Simulation summary

monoclinic tungstic oxide (P21/c)
functional: revPBE
V/N: 14.6 Å³ per atom
lab value: volume = 13.22 Å³/atom (diffraction)

C15 TaCo2 (Fd-3m)
functional: DFT (PBEsol)
m_spin(Co): 0.30 μ_B

trilithium nitride (P6/mmm)
functional: vdW-DF-cx
E_f: -0.40 eV/atom
lab value: formation enthalpy = -164.6 kJ/mol (298 K)

α-nickel monosulfide (P63/mmc)
functional: DFT (PBEsol)
elastic modulus C33: 246 GPa
elastic modulus C44: 11.7 GPa
elastic modulus C66: 24.8 GPa